Comparing methods with experiment: volume

C6H18Cl2N6Pt (P21/c)
- calculated, r2SCAN+rVV10: 9.16 Å³/atom
- measured: 9.57 Å³/atom (120 K, diffraction)

Ga2MoO4(SeO3)2 (Pnma)
- calculated, DFT (r2SCAN): 13.33 Å³/atom
- measured: 13.16 Å³/atom (293 K, diffraction)

Ag6W3O8(TeO3)4 (C2/c)
- calculated, DFT (r2SCAN): 14.49 Å³/atom
- measured: 14.41 Å³/atom (293 K, diffraction)

Ni8Ge2B3 (Pmmn)
- calculated, DFT (r2SCAN): 9.84 Å³/atom
- calculated, r2SCAN+rVV10: 9.76 Å³/atom
- measured: 10.26 Å³/atom (diffraction)

(H3O)In(HPO3)2 (P63mc)
- calculated, r2SCAN+rVV10: 10.77 Å³/atom
- measured: 11.31 Å³/atom (293 K, diffraction)

K2Na2Sm4Ta2O13 (C2/c)
- calculated, DFT (r2SCAN): 14.98 Å³/atom
- measured: 15.02 Å³/atom (294 K, diffraction)

C26H8Br2F14N2O4 (P-1)
- calculated, DFT (LDA): 10.49 Å³/atom
- calculated, HSE06+D3: 11.64 Å³/atom
- calculated, r2SCAN+rVV10: 10.99 Å³/atom
- calculated, r2SCAN+D3(BJ): 11.34 Å³/atom
- calculated, HSE06+D3(BJ): 11.83 Å³/atom
- measured: 11.57 Å³/atom (100 K, diffraction)

RuSe2 (Pa-3)
- calculated, hybrid DFT (HSE06): 17.39 Å³/atom
- calculated, DFT (r2SCAN): 17.74 Å³/atom
- calculated, PBE0: 17.42 Å³/atom
- calculated, DFT (LDA): 17.03 Å³/atom
- calculated, DFT (PBEsol): 17.28 Å³/atom
- measured: 17.41 Å³/atom (diffraction)

C14 ZrCr2
- calculated, DFT (PBEsol): 14.61 Å³/atom
- calculated, DFT (PBE): 15.15 Å³/atom
- calculated, DFT (r2SCAN): 14.98 Å³/atom
- calculated, PET-OMat-S (machine-learned potential): 15.09 Å³/atom
- measured: 15.54 Å³/atom (diffraction)

Pr2Co7B3 (P6/mmm)
- calculated, DFT (r2SCAN): 12.08 Å³/atom
- measured: 12.15 Å³/atom (diffraction)

koutekite (Cu5As2)
- calculated, DFT (r2SCAN): 13.43 Å³/atom
- calculated, r2SCAN+rVV10: 13.25 Å³/atom
- measured: 13.57 Å³/atom (diffraction)

C6H8MnN8O4 (Pnnm)
- calculated, r2SCAN+rVV10: 10.47 Å³/atom
- measured: 10.92 Å³/atom (293 K, diffraction)